Computed values

Q: What does HLE17 give for Se8Sn2TiW (C2/m) (-0.5% biaxial strain in the (001) plane) (remark: doubtful: the average over energy may be far from the value at the Fermi level itself, and can even change the other way)?
A: The mean density of states in a window of roughly ±0.4 eV centred on EF is 0.507 states/eV per atom.

Q: What does DFT-HSE06 give for diiron silicide (Fe2Si) (P-3m1) (+1% biaxial strain in the (0001) plane, other dimensions held)?
A: The computed band-gap energy is 0.00 eV.

Q: What does DFT-HSE06 give for MoMnIr6 (P-6m2) (remark: not the ground state)?
A: The V/N is 14.1 Å³/atom.

Q: What does r2SCAN+SOC give for Se4Ti5 (I4/m)?
A: The mean density of states in a window of roughly ±0.2 eV centred on EF is 0.718 states/eV per atom.

Task: estimate the rev-vdW-DF2 result for Cl6OSTi (P-1) (at 2 GPa).
Answer: V/N 21.6 Å³/atom

Q: What does PET-OMat-S (machine-learned potential) give for Ag3Hg2In3Se8 (P-4)?
A: The formation enthalpy is -0.37 eV/atom.

Task: estimate the DFT-r2SCAN result for HfPdCo (I4mm).
Answer: compression modulus 159 GPa

Q: What does DFT-r2SCAN give for Lu2MoW (P4mm) (-3% biaxial strain in the (100) plane)?
A: The c lattice constant is 7.771 Å, the density is 12.71 g/cc, the mean NN distance is 2.817 Å, the min. Lu–1NN distance is 2.949 Å, the longest Lu bond length in the first coordination shell is 3.533 Å and the (100) out-of-plane strain is 1.390 %.

Task: estimate the MGGAC result for Pr2SeH4 (R-3m).
Answer: mean density of states in a window of roughly ±0.2 eV centred on EF 1.330 states/eV per atom, spin polarization around the Fermi energy 99.99 % and max. atomic spin moment ms 1.870 Bohr magnetons

Q: What does revTPSS give for Al3Cu2Pd (P4/mmm) (remark: doubtful: it includes the strain energy of another functional's geometry)?
A: The formation enthalpy is -0.42 eV/atom.

Task: estimate the DFT-HSE06 result for Cd2Se5Zn3 (I-4m2) (+3.6% biaxial strain in the (001) plane).
Answer: length of lattice vector a 4.288 Å, c lattice constant 28.28 Å, density 5.212 g/cc, mean NN distance 2.555 Å, min. Zn–1NN distance 2.512 Å and longest Zn bond length in the first coordination shell 2.515 Å

Task: estimate the TM result for Cr4GaNiS8 (F-43m) (remark: doubtful).
Answer: mean density of states in a window of roughly ±0.4 eV centred on EF 0.364 states/eV per atom, spin polarization around the Fermi energy 76.06 % and max. atomic spin moment ms 2.809 Bohr magnetons

Task: estimate the DFT-PBEsol result for MgLa2MoO6 (R-3).
Answer: mean density of states in a window of roughly ±0.2 eV centred on EF 0.440 states/eV per atom, spin polarization around the Fermi energy 99.99 % and max. atomic spin moment ms 1.465 Bohr magnetons

Q: What does PET-OMat-S (machine-learned potential) give for Mo6Ru7 (R-3m)?
A: The G_Hill is 81.62 GPa, the E_Hill is 221.8 GPa, the elastic constant C11 is 395.3 GPa, the elastic constant C12 is 203.2 GPa, the elastic constant C13 is 185.3 GPa and the elastic constant C33 is 422.6 GPa.

Task: estimate the DFT-PBEsol result for Al4Co2Fe (I4/mmm).
Answer: magnetization M 0.02 μB/atom

Q: What does rev-vdW-DF2 give for Ge2Mg2Se3Te3 (Cm) (-2% biaxial strain in the (001) plane)?
A: The mean density of states in a window of roughly ±0.2 eV centred on EF is 0.176 states/eV per atom, the E_strained − E_unstrained is 3.776 meV/atom and the direction-averaged in-plane stress σip (positive for tension) is -1.118 GPa.

Task: estimate the DFT-HSE06 result for HgSeTe4Zn4 (Cm) (at 4.5 GPa).
Answer: longest Se bond length in the first coordination shell 2.471 Å and ΔV/V -7.541 %

Q: What does DFT-HSE06 give for InGaAs2 (R-3m)?
A: The mean density of states in a window of roughly ±0.2 eV centred on EF is 0.464 states/eV per atom and the Fermi velocity averaged over the Fermi surface is 8.514 10⁵ m/s.

Q: What does TM give for AuK3O2TeTl2 (P-4m2)?
A: The formation enthalpy is -0.77 eV/atom.

Q: What does PET-MAD-S 1.6 (machine-learned potential) give for Nb3Zn2 (I4/mmm)?
A: The G_Hill is 29.24 GPa, the E_Hill is 81.25 GPa, the elastic constant C11 is 163.5 GPa, the elastic constant C12 is 107.7 GPa, the elastic constant C13 is 86.90 GPa and the elastic constant C33 is 211.8 GPa.

Q: What does DFT-PBEsol give for AuCaGaLa (F-43m)?
A: The computed band-gap energy is 0.00 eV.

Q: What does DFT-PBEsol give for Fe9Al2Pt (P-3m1)?
A: The mean density of states in a window of roughly ±0.4 eV centred on EF is 1.027 states/eV per atom, the spin polarization around the Fermi energy is -10.30 % and the max. atomic spin moment ms is 2.279 Bohr magnetons.

Task: estimate the DFT-HSE06 result for Al4As4InSb (R3m) (+0.5% biaxial strain in the (0001) plane).
Answer: V/N 25.4 Å³/atom

Q: What does DFT-r2SCAN give for PbSiAs2 (I-42d)?
A: The density is 6.345 g/cc, the mean NN distance is 2.524 Å, the length of lattice vector a is 6.926 Å, the c lattice constant is 8.405 Å and the mean bond length between the Pb site and its 4 nearest neighbours is 3.041 Å.

Q: What does rev-vdW-DF2 give for CrMo2O8 (P-3m1) (on the lattice of WMo2O8)?
A: The magnetization M is 0.18 μB/atom.

Task: estimate the DFT-PBEsol result for MgIrLi2 (F-43m).
Answer: mean density of states in a window of roughly ±0.2 eV centred on EF 0.332 states/eV per atom, G_Hill 25.29 GPa, E_Hill 67.62 GPa, energy relative to the I4/mmm phase -40.90 meV/atom and νH 0.337

Q: What does DFT-r2SCAN give for ilmenite-type calcium metastannate (+1.5% shear strain between [1-100] and [11-20])?
A: The computed band-gap energy is 3.72 eV.
In experiments on unstrained CaSnO3 (R-3), the band gap is 4.4 eV (powder, optical absorption).

Task: estimate the SevenNet-0 (machine-learned potential) result for Co2InNb2 (P4/mbm) (+3% uniaxial strain along [100]).
Answer: E_strained − E_unstrained 3.668 meV/atom and tension-positive uniaxial stress 2.129 GPa

Q: What does DFT-r2SCAN give for RuCo3Rh (R3m)?
A: The computed band-gap energy is 0.00 eV.

Task: estimate the rev-vdW-DF2 result for CeHI2 (P63/mmc).
Answer: V/N 28.3 Å³/atom

Task: estimate the TM result for Sc2FeAl4Sn2 (I4/mmm).
Answer: mean density of states in a window of roughly ±0.2 eV centred on EF 0.340 states/eV per atom

Task: estimate the rVV10 result for Nb2Re2S7Te (Pm) (+0.5% uniaxial strain along [010]).
Answer: V/N 20.0 Å³/atom